V3CN2 (space group P-3m1), (10-10) surface, 7.6 Å film
functional: DFT (PBE)
WF: 4.2 eV

HfTiN(100) surface (space group No. 31), film thickness 6.3 Å
functional: DFT (PBE)
WF: 3.2 eV

CuH(10-10) surface (space group No. 186), film thickness 4.9 Å
functional: PBE+D3
valence band maximum below the vacuum level: 4.1 eV

B2 NiAl (space group Pm-3m), Mn substituting for Al, 1 in 16
functional: DFT (PBE)
DOS within ~0.4 eV of EF: 0.477 states/eV per atom
spin polarisation of the electronic states near the Fermi level: -6.85 %
net spin magnetisation per cell: 3.933 μ_B
maximum spin magnetic moment on a single atom: 3.410 μ_B

AlGa2B3N3As3 (space group P-62m)
functional: MACE-MPA-0+D3(BJ) (machine-learned potential)
formation energy: 0.0 eV/atom

AuCu3-type YSn3(111) surface, film thickness 10.7 Å
functional: DFT (PBEsol)
remark: doubtful
DOS within ~0.2 eV of EF: 0.469 states/eV per atom

CdPSe3 (space group R-3)
functional: rev-vdW-DF2
computed direct band gap: 1.247 eV

ZrTi2Ga4 (space group No. 139), point defect V_Ti×, 28 atoms/cell
functional: DFT (PBEsol)
DOS within ~0.4 eV of EF: 0.682 states/eV per atom

GeSi5N8 (space group No. 6), point defect Ge_Si× (site 4 of 5), vs. pure elements, 28 atoms/cell
functional: DFT (PBE)
remark: doubtful: it includes the strain energy of another functional's geometry
formation energy E_f: 2.6 eV

AuCuSn2 (space group No. 44)
functional: PET-OMat-S (machine-learned potential)
G_VRH: 27.41 GPa
aggregate Young's modulus Y (VRH): 73.34 GPa

CsCl-type MgSc(110) surface, film thickness 7.6 Å
functional: DFT (r2SCAN)
WF: 3.9 eV

Ti2MoReS8 (space group No. 25)
functional: PBE+D3(BJ)
average volume per atom: 18 Å³ per atom

rutile-type ZrO2(001) surface, film thickness 9.7 Å
functional: DFT (PBE)
computed band-gap energy: 3.8 eV
measured: bulk ZrO2 (phase not stated): band gap 5.8 eV

InAl2GaP4 (space group No. 8)
functional: DFT (PBE)
remark: doubtful
static relative permittivity: 12

Ge5STe4 (space group No. 8)
functional: DFT (PBE)
average volume per atom: 27 Å³ per atom

RbBSe3 (space group P21/c), (010) surface, 12.3 Å film
functional: MS2
valence band maximum below the vacuum level: 4.0 eV

Ga2AlP3(100) surface (space group No. 119), film thickness 7.7 Å
functional: HSE06@PBE
valence band maximum below the vacuum level: 6.0 eV

Al2NP(11-20) surface (space group No. 156), film thickness 3.5 Å
functional: PBE+D3(BJ)
valence band maximum below the vacuum level: 5.7 eV

rhombohedral Al4C3(11-20) surface, film thickness 8.3 Å
functional: HSE06+D3(BJ)
computed band-gap energy: 1.7 eV
measured: bulk Al4C3 (R-3m): band gap 2.3 eV (single crystal, optical absorption)

vacancy-ordered double perovskite Rb2SnBr6(111) surface (space group No. 225), film thickness 6.1 Å
functional: DFT (r2SCAN)
computed band-gap energy: 2.2 eV

Ti4TeS3 (space group P-6m2), W substituting for Ti (3-fold site), 25% W
functional: DFT (r2SCAN)
DOS within ~0.4 eV of EF: 0.760 states/eV per atom

Ga4TeSe3 (space group No. 156), point defect Br_Se (site 2 of 3), substitution level 1/12
functional: DFT-LDA
computed E_gap (HOMO-LUMO): 0.000 eV

C49 ZrSi2(001) surface, film thickness 9.2 Å
functional: DFT-LDA
DOS within ~0.2 eV of EF: 0.383 states/eV per atom

ScGe2SbTe5 (space group P3m1), neutral Sb vacancy, 36-atom cell
functional: DFT (PBE)
remark: doubtful: the moment doesn't fit the electron count, so bands are partly filled on this k-mesh
net spin magnetisation per cell: 0.535 μ_B
maximum spin magnetic moment on a single atom: 0.069 μ_B